Simulation summary

wurtzite ZnS (space group P6_3mc, no. 186) was studied in rVV10, where its a-axis lattice constant equals 3.852 Å and its cell length c equals 6.330 Å. Experiment gives it a = 3.814, c = 6.258 Å (wurtzite, metastable phase, stable above 1020 C).
antifluorite Be2B (space group Fm-3m) was studied in PET-MAD, Reuss's bound at 300 K, on a structure that the potential relaxed and DFT didn't, where its bulk modulus B equals 118 GPa. As measured, it has a bulk modulus of 124 GPa (298 K, adiabatic).
Within B3LYP, TlAsS2 (space group P2_1/c, no. 14) (remark: it relaxed far from the starting structure) is found to have a mean atomic volume of 34 Å³ per atom. As measured, it has a volume of 25.65 Å³/atom (diffraction).
SmNbO4 (space group C2/c, no. 15) was studied in HSE06+D3, where its formation energy per atom equals -3.3 eV per atom.
Within vdW-DF3-opt2, ThOS (space group P4/nmm, no. 129) is found to have a mean atomic volume of 18 Å³ per atom. As measured, ThOS (P4/nmm) has a volume of 17.66 Å³/atom (diffraction).
Within PBE, Heusler Mn2VAl (space group Fm-3m, no. 225) is found to have a net spin moment of 0.5 μ_B/atom. Experiment gives Mn2VAl (Fm-3m) a saturation moment per atom of 0.5 μB (L2_1 Heusler).
Within optB88-vdW, ZrSnS3 (space group Pnma, no. 62) is found to have an a-axis lattice constant of 9.326 Å, a cell length b of 3.752 Å and a cell length c of 13.860 Å. As measured, it has a = 9.188, b = 3.717, c = 13.839 Å (diffraction, on the paper's own axes).
LiOH (space group P4/nmm) was studied in r2SCAN+D3, where its a-axis lattice constant equals 3.486 Å and its cell length c equals 4.116 Å. Experimentally, it has a = 3.549, c = 4.334 Å (tetragonal, single crystal, single-crystal neutron diffraction).
Rb(H2SeO3)(HSeO3) (space group P2_12_12_1, no. 19) was studied in HSE06+D3, where its computed min. direct gap equals 5.80 eV. In experiments on it, the optical gap is 4.84 eV (single crystal, 293 K, optical absorption edge).
double perovskite La2MgTiO6 (on the r2SCAN structure) was studied in DD-r2SCANH with spin-orbit coupling, where its computed VBM–CBM gap equals 5.6 eV.
Within vdW-DF-cx, LuAu2 (space group I4/mmm) is found to have a mean atomic volume of 19 Å³ per atom.
Ca4LaO(BO3)3 (space group Cm, no. 8) was studied in BLYP, where its bulk modulus B equals 88 GPa.
Within r2SCAN+D3, wurtz-kesterite Li2ZnSnSe4 is found to have an a-axis lattice constant of 6.682 Å, a cell length b of 7.015 Å, a cell length c of 10.643 Å and a lattice angle β of 128.84 °. As measured, it has a = 6.685, b = 7.03 Å (single crystal, 296 K, single-crystal X-ray diffraction, on the paper's own axes).
ZnSe was studied in LDA, where its formation energy per atom equals -0.7 eV per atom. When it is measured, the formation enthalpy is -159.1 kJ/mol (298 K).
rhombohedral B4C (space group R-3m, no. 166) (on the r2SCAN structure) was studied in r2SCANh, where its computed min. direct gap equals 2.46 eV. As measured, it has a band gap of 2.0 eV (icosahedral).
Within r²SCAN, Eu3In2P4 (space group Pnnm, no. 58) is found to have a mean atomic volume of 25 Å³ per atom. As measured, Eu3In2P4 (Pnnm) has a volume of 25.59 Å³/atom (90 K, diffraction).
Within HSE06+D3, BaCuSF (space group P4/nmm, no. 129) is found to have a computed min. direct gap of 2.78 eV. Measurements on it find a band gap of 3.2 eV (P4/nmm, 298 K, bulk, undoped).
Within r2SCAN0, orthorhombic CaBr2 is found to have a formation energy per atom of -2.4 eV per atom. Measurements on CaBr2 (Pnnm) find a formation enthalpy of -682.8 kJ/mol.
hcp Tl was studied in r²SCAN, where its isotropic shear modulus equals 5.83 GPa, its orientation-averaged Young's modulus equals 16.5 GPa, its Poisson's ratio of a randomly oriented polycrystal equals 0.415, its second-order elastic constant C11 equals 36.7 GPa, its second-order elastic constant C12 equals 30.2 GPa and its second-order elastic constant C13 equals 26.9 GPa. In experiments on it, the shear modulus is 2.71 GPa, the Young's modulus is 7.9 GPa (hcp, 298 K), the Poisson's ratio is 0.45 (polycrystal, 295 K), the C11 is 40.8 GPa (single crystal, 300 K, ultrasonic pulse-echo), the C12 is 36.6 GPa (hexagonal, single crystal, 298 K) and the C13 is 29 GPa (single crystal, 300 K, ultrasonic pulse-echo).
Within OFR2, IrSn2 (space group Fm-3m) is found to have an a-axis lattice constant of 6.344 Å. As measured, it has a = 6.338 Å (fluorite type).
ScCl3 (space group R-3, no. 148) was studied in LDA, where its formation energy per atom equals -2.4 eV per atom. Experimentally, it has a formation enthalpy of -925.1 kJ/mol (298 K).
cubic CsPbCl3 (space group Pm-3m) was studied in BLYP, where its bulk modulus B equals 19 GPa. When CsPbCl3 (Pm-3m) is measured, the bulk modulus is 20.5 GPa (cubic perovskite, 323 K, adiabatic, from single-crystal constants, pulse ultrasonic elastic constants).
IrO2 (space group P4_2/mnm, no. 136) was studied in PBE0, where its local spin moment on Ir equals 0.11 μB.
Within MS2, stannite-type Cu2ZnGeSe4 is found to have a formation energy per atom of -0.3 eV per atom.
rocksalt CsF was studied in LDA, where its bulk modulus B equals 34 GPa. Experiment gives it a bulk modulus of 25 GPa.
Zn2P2S6 (space group C2/m, no. 12) (on the r2SCAN+rVV10 structure) was studied in G₀W₀@r2SCAN, where its computed min. direct gap equals 3.95 eV.
BaFeF4 (space group Cmc21) was studied in r2SCAN+U, with HSE06's ε∞, where its static k value equals 10.
Within BEEF-vdW, cubic Hf3N4 is found to have an isotropic shear modulus of 116 GPa, an orientation-averaged Young's modulus of 292 GPa, a Poisson's ratio of a randomly oriented polycrystal of 0.263, a second-order elastic constant C11 of 383 GPa, a second-order elastic constant C12 of 117 GPa and a second-order elastic constant C13 of 117 GPa.
Mn3Sn (space group P6_3/mmc, no. 194) was studied in PBEsol, where its second-order elastic constant C33 equals 319 GPa, its second-order elastic constant C44 equals 36.8 GPa and its second-order elastic constant C66 equals 87.0 GPa. In the lab, it shows a C33 of 165.3 GPa (hexagonal kagome, antiferromagnetic, single crystal, 300 K, resonant ultrasound spectroscopy), a C44 of 52 GPa (hexagonal kagome, antiferromagnetic, single crystal, 300 K, resonant ultrasound spectroscopy) and a C66 of 50.8 GPa (hexagonal kagome, antiferromagnetic, single crystal, 300 K, resonant ultrasound spectroscopy).
Within r²SCAN, YAuGe (space group P6_3mc, no. 186) is found to have a mean atomic volume of 21 Å³ per atom. As measured, it has a volume of 20.52 Å³/atom (diffraction).
PrRu4P12 (space group Im-3) was studied in B3LYP, where its mean atomic volume equals 16 Å³ per atom.
CsCl-type CsAu (space group Pm-3m, no. 221) was studied in SCAN, where its mean atomic volume equals 39 Å³ per atom. Measurements on it find a volume of 38.71 Å³/atom (diffraction).